Simulation summary

ordered Cd0.75Zn0.25Pt [I4/mmm] was studied in r²SCAN, where its unit-cell parameter a equals 4.161 Å, its cell length c equals 15.09 Å, its mass density equals 15.04 g cm⁻³ and its avg. NN distance r_NN equals 2.782 Å.

MgHgZn2Se4 [P-4m2] (-3% equibiaxial strain in (001)) was studied in HSE06, where its unit-cell parameter a equals 4.026 Å, its cell length c equals 12.26 Å, its mass density equals 5.615 g cm⁻³, its avg. NN distance r_NN equals 2.497 Å, its shortest Mg–neighbor distance in the first coordination shell equals 2.553 Å and its longest Mg–X distance (X = first-shell neighbor) equals 2.553 Å.

SrNiTeO6 [P312] (+3.6% equibiaxial strain in (0001)) was studied in r²SCAN, where its unit-cell parameter a equals 5.193 Å, its cell length c equals 5.280 Å, its mass density equals 4.982 g cm⁻³, its avg. NN distance r_NN equals 1.984 Å, its shortest Sr–neighbor distance in the first coordination shell equals 2.544 Å and its longest Sr–X distance (X = first-shell neighbor) equals 2.544 Å.

Ti2CN [I41/amd] was studied in r²SCAN, where its unit-cell parameter a equals 4.272 Å, its cell length c equals 8.579 Å, its mass density equals 5.164 g cm⁻³ and its avg. NN distance r_NN equals 2.126 Å.

HfPtS4 [P-3m1] (+2% biaxial strain in the (0001) plane) was studied in HSE06+D3, where its unit-cell parameter a equals 3.636 Å, its cell length c equals 11.10 Å, its mass density equals 6.557 g cm⁻³, its avg. NN distance r_NN equals 2.466 Å, its shortest Pt–neighbor distance in the first coordination shell equals 2.395 Å and its longest Pt–X distance (X = first-shell neighbor) equals 2.395 Å.

V3B4 [Immm] (uniaxial strain ∥ [100]: +2%) was studied in r²SCAN, where its unit-cell parameter a equals 3.027 Å, its b equals 3.011 Å, its cell length c equals 13.13 Å, its mass density equals 5.441 g cm⁻³, its avg. NN distance r_NN equals 1.957 Å and its shortest V–neighbor distance in the first coordination shell equals 2.198 Å. When V3B4 (Immm) is measured, a = 2.982, b = 3.06, c = 13.225 Å (295 K, diffraction, on the paper's own axes). When unstrained V3B4 (Immm) is measured, the density is 5.427 g/cm³ (X-ray density).

CsAgTe [P-6m2] was studied in r²SCAN, where its unit-cell parameter a equals 4.830 Å, its cell length c equals 5.620 Å, its mass density equals 5.388 g cm⁻³ and its avg. NN distance r_NN equals 3.179 Å.

nickel thiogallate (NiGa2S4) [C2/m] (uniaxial strain ∥ [010]: -4.5%) was studied in rVV10, where its unit-cell parameter a equals 6.436 Å, its b equals 3.506 Å, its cell length c equals 12.17 Å, its mass density equals 3.946 g cm⁻³, its avg. NN distance r_NN equals 2.295 Å and its shortest S–neighbor distance in the first coordination shell equals 2.247 Å.

Within r²SCAN, Zr4CoPd [P4/mmm] is found to have a unit-cell parameter a of 3.268 Å, a cell length c of 10.88 Å, a mass density of 7.579 g cm⁻³ and an avg. NN distance r_NN of 2.852 Å.

stannite Cu2CdSnTe4 (uniaxial strain ∥ [001]: +0.8%) was studied in r²SCAN, where its unit-cell parameter a equals 6.235 Å, its cell length c equals 12.47 Å, its mass density equals 5.950 g cm⁻³, its avg. NN distance r_NN equals 2.646 Å, its shortest Te–neighbor distance in the first coordination shell equals 2.587 Å and its longest Te–X distance (X = first-shell neighbor) equals 2.840 Å. In experiments on unstrained Cu2CdSnTe4 (stannite, I-42m), the density is 6.127 g/cm³ (300 K, X-ray). In experiments on unstrained Cu2CdSnTe4 (tetragonal, I-42m), a = 6.198, c = 12.256 Å.

TiGeO4 [I-4m2] (+2.4% equibiaxial strain in (001)) was studied in PBEsol, where its unit-cell parameter a equals 3.790 Å, its cell length c equals 9.436 Å, its mass density equals 4.520 g cm⁻³, its avg. NN distance r_NN equals 1.908 Å, its shortest Ti–neighbor distance in the first coordination shell equals 1.956 Å and its longest Ti–X distance (X = first-shell neighbor) equals 1.976 Å.

Within r²SCAN, MgCd2S3 [P-3m1] (-0.5% biaxial strain in the (0001) plane) is found to have a unit-cell parameter a of 3.782 Å, a cell length c of 9.363 Å, a mass density of 4.945 g cm⁻³, an avg. NN distance r_NN of 2.667 Å, a shortest Mg–neighbor distance in the first coordination shell of 2.624 Å and a longest Mg–X distance (X = first-shell neighbor) of 2.624 Å.

Within r²SCAN, Ta2W2Mo [I4mm] is found to have a unit-cell parameter a of 3.205 Å, a cell length c of 16.10 Å, a mass density of 16.57 g cm⁻³ and an avg. NN distance r_NN of 2.756 Å.

Within HSE06, 3R-silver indium oxide is found to have a unit-cell parameter a of 3.296 Å, a cell length c of 18.89 Å, a mass density of 7.141 g cm⁻³, an avg. NN distance r_NN of 2.107 Å and an average nearest-neighbor distance around In (CN = 6) of 2.181 Å. Experimentally, AgInO2 (R-3m) has a = 3.277, c = 18.878 Å (diffraction).

Zn2Ga3AlO8 [R-3m] (-1.5% biaxial strain in the (0001) plane) was studied in r²SCAN, where its unit-cell parameter a equals 5.774 Å, its cell length c equals 14.38 Å, its mass density equals 5.937 g cm⁻³, its avg. NN distance r_NN equals 1.936 Å, its shortest Zn–neighbor distance in the first coordination shell equals 1.947 Å and its longest Zn–X distance (X = first-shell neighbor) equals 1.954 Å.

Within r²SCAN, Ca2NiPtGa [Imm2] is found to have a unit-cell parameter a of 4.129 Å, a b of 8.922 Å, a cell length c of 5.463 Å, a mass density of 6.662 g cm⁻³, an avg. NN distance r_NN of 2.680 Å and a shortest Ca–neighbor distance in the first coordination shell of 2.998 Å.

Pt7In [Fm-3m] was studied in r²SCAN, where its unit-cell parameter a equals 7.952 Å, its mass density equals 19.56 g cm⁻³ and its avg. NN distance r_NN equals 2.811 Å.

FeTaF6 [Fm-3m] was studied in r²SCAN, where its unit-cell parameter a equals 8.030 Å, its mass density equals 4.500 g cm⁻³ and its avg. NN distance r_NN equals 1.973 Å.

Within r²SCAN, RbAgF6 [R-3m] (at 1.5 gigapascals) is found to have a unit-cell parameter a of 7.589 Å, a cell length c of 7.319 Å, a mass density of 4.194 g cm⁻³, an avg. NN distance r_NN of 2.010 Å and a mean distance d_avg of the 12 nearest atoms from the Rb site of 2.911 Å.

Within HSE06, LuSb2O4Cl [P4/mmm] is found to have a unit-cell parameter a of 3.740 Å, a cell length c of 8.746 Å, a mass density of 7.030 g cm⁻³ and an avg. NN distance r_NN of 2.309 Å.

anatase-type TaNO (-1.5% equibiaxial strain in (001)) was studied in r²SCAN, where its unit-cell parameter a equals 3.855 Å, its cell length c equals 10.53 Å, its mass density equals 8.954 g cm⁻³, its avg. NN distance r_NN equals 1.952 Å, its shortest O–neighbor distance in the first coordination shell equals 1.947 Å and its longest O–X distance (X = first-shell neighbor) equals 1.947 Å.

Within r2SCAN+D3(BJ), Sn5GeAs6 [Cm] is found to have a unit-cell parameter a of 16.37 Å, a b of 4.018 Å, a cell length c of 10.03 Å, a mass density of 5.680 g cm⁻³, an avg. NN distance r_NN of 2.597 Å and an angle β between the conventional lattice vectors a and c of 98.70 °.

scheelite-type lutetium vanadate [I41/a] was studied in HSE06, where its unit-cell parameter a equals 4.970 Å, its cell length c equals 11.05 Å, its mass density equals 7.054 g cm⁻³, its avg. NN distance r_NN equals 1.810 Å, its shortest V–neighbor distance in the first coordination shell equals 1.710 Å and its longest V–X distance (X = first-shell neighbor) equals 1.710 Å. Experiment gives LuVO4 (zircon type, I41/amd) a density of 6.23 g/cm³.

Within r²SCAN, MgCdSSe [Pmm2] (at 1 gigapascals) is found to have a unit-cell parameter a of 4.151 Å, a b of 4.171 Å, a cell length c of 5.828 Å, a mass density of 4.077 g cm⁻³, an avg. NN distance r_NN of 2.497 Å and a shortest Mg–neighbor distance in the first coordination shell of 2.449 Å.

Ca2LaCu [P4mm] was studied in r²SCAN, where its unit-cell parameter a equals 3.654 Å, its cell length c equals 9.715 Å, its mass density equals 3.619 g cm⁻³ and its avg. NN distance r_NN equals 3.233 Å.

Within r2SCAN+rVV10, Pt3S2Se4 [P3m1] is found to have a unit-cell parameter a of 3.668 Å, a cell length c of 15.68 Å, a mass density of 8.770 g cm⁻³ and an avg. NN distance r_NN of 2.467 Å.

GaAl3N4 [R-3m] (-3% biaxial strain in the (0001) plane) was studied in r²SCAN, where its unit-cell parameter a equals 2.800 Å, its cell length c equals 28.49 Å, its mass density equals 5.323 g cm⁻³, its avg. NN distance r_NN equals 1.996 Å, its shortest N–neighbor distance in the first coordination shell equals 1.984 Å and its longest N–X distance (X = first-shell neighbor) equals 2.051 Å.

Within r²SCAN, MgCdZnWO6 [R3] is found to have a unit-cell parameter a of 5.270 Å, a cell length c of 13.98 Å, a mass density of 7.141 g cm⁻³ and an avg. NN distance r_NN of 1.957 Å.

Mg4ZnS2Se3 [Imm2] (+1.5% equibiaxial strain in (001)) was studied in r²SCAN, where its unit-cell parameter a equals 4.146 Å, its b equals 20.74 Å, its cell length c equals 5.650 Å, its mass density equals 3.169 g cm⁻³, its avg. NN distance r_NN equals 2.458 Å and its shortest Se–neighbor distance in the first coordination shell equals 2.488 Å.

Hf2SnS4Se2 [P-3m1] was studied in HSE06+D3, where its unit-cell parameter a equals 3.680 Å, its cell length c equals 18.52 Å, its mass density equals 5.826 g cm⁻³, its avg. NN distance r_NN equals 2.586 Å, its shortest Hf–neighbor distance in the first coordination shell equals 2.546 Å and its longest Hf–X distance (X = first-shell neighbor) equals 2.547 Å.

Bi2Ti4O11 [C2/m] (-1% biaxial strain in the (001) plane) was studied in HSE06, where its unit-cell parameter a equals 14.57 Å, its b equals 3.722 Å, its cell length c equals 10.16 Å, its mass density equals 6.393 g cm⁻³, its avg. NN distance r_NN equals 1.929 Å and its shortest Bi–neighbor distance in the first coordination shell equals 2.126 Å. In the lab, unstrained Bi2Ti4O11 (C2/c) shows a density of 6.1 g/cm³ (single crystal, pycnometric).

Ca5MgSSe5 [Cm] was studied in HSE06, where its unit-cell parameter a equals 7.148 Å, its b equals 12.36 Å, its cell length c equals 7.144 Å, its mass density equals 3.641 g cm⁻³, its avg. NN distance r_NN equals 2.839 Å and its angle β between the conventional lattice vectors a and c equals 109.7 °.